Computed values

DFT-LDA gives the (11-20) surface of HfTaN2 in P-6m2, No. 187 (4.5 Å film) a density of states within about 0.2 eV of the Fermi energy of 0.705 states/eV per atom.

DFT (PBEsol) predicts that SnGe7 in P3m1 has a lattice constant a of 4.092 angstrom and a lattice constant c of 13.43 angstrom.

PET-OMat-S (machine-learned potential) predicts that neutral V_Se (site 3 of 4) in TiSn3S4Se4 in P3m1, No. 156 (36-atom cell, from the pure elements) (remark: doubtful: it includes the strain energy of another functional's geometry) has a formation enthalpy of 0.90 eV.

DFT (PBEsol) gives the (11-20) surface of TiAl4 in R-3m, No. 166 (4.4 Å film) a computed band gap of 0.00 eV.

PET-MAD-S 1.6 (machine-learned potential) gives a neutral Nb-on-Ti antisite in TiNbCN in R3m (28-atom cell, from the pure elements) a formation enthalpy of 1.16 eV.

HSE06@PBE gives neutral V_O (5-fold site) in NaMgBO3 in C2/c, No. 15 (36-atom cell) a computed max. energy gap near EF of 4.054 eV and a computed ε(lowest unoccupied) − ε(highest occupied) of 4.054 eV.

DFT-LDA predicts that the (1 0 0) surface of ordered NiGe0.5Si0.5 in P21, No. 4 (4.6 Å film) has a work function φ of 4.74 eV.

DFT (PBE) gives AgBiMo2O8 in I-4, No. 82 a mean atomic volume of 13.9 Å³ per atom.

PET-OMat-S+D3(BJ) (machine-learned potential) predicts that an isolated sheet of ordered In0.5Ga0.5Se in R3m, No. 160 (1 layer) has a formation enthalpy of -0.44 eV atom⁻¹.

HSE06@PBE predicts that the (010) surface of Ca2PbO4 in Pbam (9.7 Å film) has a computed band gap of 2.92 eV. Experimentally, bulk Ca2PbO4 (orthorhombic, Pbam) has a band gap of 2.94 eV (powder).

DFT (PBE) gives neutral V_Te (3-fold site) in a sheet of GeSb2Se2Te2 (28-atom cell) (remark: doubtful) an IP of 4.65 eV.

PET-MAD-S 1.6 (machine-learned potential) predicts that the (1 0 0) surface of LiCu3 in I4/mmm, No. 139 (5.5 Å film) has a γ_surf of 1.36 J/m2.

r²SCAN+rVV10 predicts that the (11-20) surface of Hg2SeTe in R3m (9.1 Å film) has an IP of 5.32 eV.

EAM (force field) gives NiCu2Al in P3m1 a lowest zone-centre optic mode frequency (negative when imaginary) of 66.25 cm-1.

DFT (PBEsol) gives the (0 0 1) surface of TiNbN2 in I41/amd, No. 141 (10.7 Å film) an average nearest-neighbour interatomic distance of 2.089 angstrom, a height difference between the highest and lowest nuclei in the film of 8.853 angstrom and a smallest interatomic separation of 1.973 angstrom.

DFT (PBE) gives neutral Li_i in Sn2SiC in R3m, No. 160 (28-atom cell) a density of states within about 0.4 eV of the Fermi energy of 0.257 states/eV per atom.